LDA gives S_Se in zinc blende mercury(II) selenide (1 in every 27 substituted) a substitution energy of -0.12 eV. r²SCAN+SOC predicts that Ca substituting for Pd in PdSe2 (space group Pa-3) (1 in 16) has an electronic density of states near the Fermi level (within about 0.4 eV) of 0.533 states/eV per atom. LDA gives an atomically thin sheet of tolbachite (copper dichloride) (1L nanosheet) (remark: doubtful) a work function φ of 6.87 eV. r²SCAN gives Rh₄Ta (space group I4/mmm) an incompressibility of 262 GPa. MS-B86bl predicts that TeAs2 (space group P-3m1) has a theoretical HOMO-LUMO gap of 0.000 eV. vdW-DF gives the (10-10) surface of AlGeO3 (space group P-31m) (16.8 Å film) (remark: doubtful: it includes the strain energy of another functional's geometry) an E_surf of 1.40 J/m^2. r²SCAN-L predicts that AsCoMg(010) surface (space group Pnma) (thickness t = 7.9 Å) has a work function φ of 4.24 eV. HSE gives Cl₂F₂PdRb₂ (space group Pmm2) (remark: doubtful) a theoretical maximum gap around the Fermi energy of 3.377 eV. rVV10 predicts that a sheet of MgBi2Te4 (space group R-3m) (1 layer) has a heat of formation of -0.33 eV atom⁻¹. r²SCAN+rVV10 predicts that V_Mg[0] (site 2 of 2) in Cd₃Mg₂Te₅ (space group Cm) (pure-element reservoirs, 30-atom supercell) (remark: doubtful: it includes the strain energy of another functional's geometry) has a formation energy E_f of 4.18 eV. N12 predicts that a neutral Ir vacancy in HfTiIr2Co2Zn2 (space group P-4m2) (32-atom cell) has an electronic density of states near the Fermi level (within about 0.4 eV) of 0.449 states/eV per atom. PET-OMat-S (machine-learned potential) gives the (001) surface of PdNi2B (space group Cmcm) (6.6 Å film) an E_surf of 1.91 J/m^2. GGA-PBEsol gives Ag_Au in AuPt₃ (space group C2/m) (1 in every 9 substituted) a lattice parameter a of 4.809 angstrom, a b-axis length of 2.775 angstrom, a cell length c of 9.410 angstrom, a mean dopant-site bond length (CN = 12) of 2.810 angstrom and an atomic volume change ΔΩ/Ω0 of -0.114 %. LDA gives Sb_Sn in S₂Se₂SnV (space group P3̄m1) (1 in every 4 substituted) an electronic density of states near the Fermi level (within about 0.4 eV) of 0.515 states/eV per atom, a degree of spin polarisation around EF of 40.53 %, a net spin magnetic moment per cell of 3.707 μ_B and a largest local spin magnetic moment μ_spin of 0.973 μ_B. HSE12s predicts that CdSe₂Zn (space group Pmn2₁) has an orientationally averaged effective hole mass (harmonic average) of 0.352 mₑ. optB88-vdW predicts that an atomically thin sheet of PtSe₆Ta₂ (space group C2/m) (1L nanosheet) has an electronic density of states near the Fermi level (within about 0.2 eV) of 0.163 states/eV per atom. BEEF-vdW predicts that a neutral Ca-on-Cu antisite (4-fold site) in Ca2Cu3ZnGe4 (space group P-4m2) (30-atom cell) has an electronic density of states near the Fermi level (within about 0.4 eV) of 0.333 states/eV per atom. HSE gives Pbᵢ[0] in Ca₂O₆PbZr (space group R3) (40 atoms/cell) a theoretical maximum gap around the Fermi energy of 2.059 eV and a theoretical HOMO-LUMO gap of 2.059 eV. GGA-PBEsol predicts that P_Si in Ge₉Si (space group I4̄) (1 in every 4 substituted) has a theoretical HOMO-LUMO gap of 0.000 eV. HSE predicts that Cu₂Hf₃PtZn₃ (space group P6̄2m) has an electronic density of states near the Fermi level (within about 0.2 eV) of 0.561 states/eV per atom. HSE gives As₂CuPd₇(100) surface (space group I4/mmm) (thickness t = 5.9 Å) (remark: doubtful: it includes the strain energy of another functional's geometry) an E_surf of 1.07 J/m^2. GGA-PBEsol predicts that LaPPt₂Sn(110) surface (space group P4/nmm) (thickness t = 8.9 Å) has a work function φ of 4.09 eV. GGA-PBEsol predicts that Hf₅N₆Zr (space group P6̄) has an average volume per atom of 12.6 Å³ per atom. In the lab, Ir2La (Fd-3m) shows a volume of 18.92 Å³/atom (diffraction). GGA-PBEsol gives Ir₂La (space group Fd3̄m) an average volume per atom of 18.6 Å³ per atom.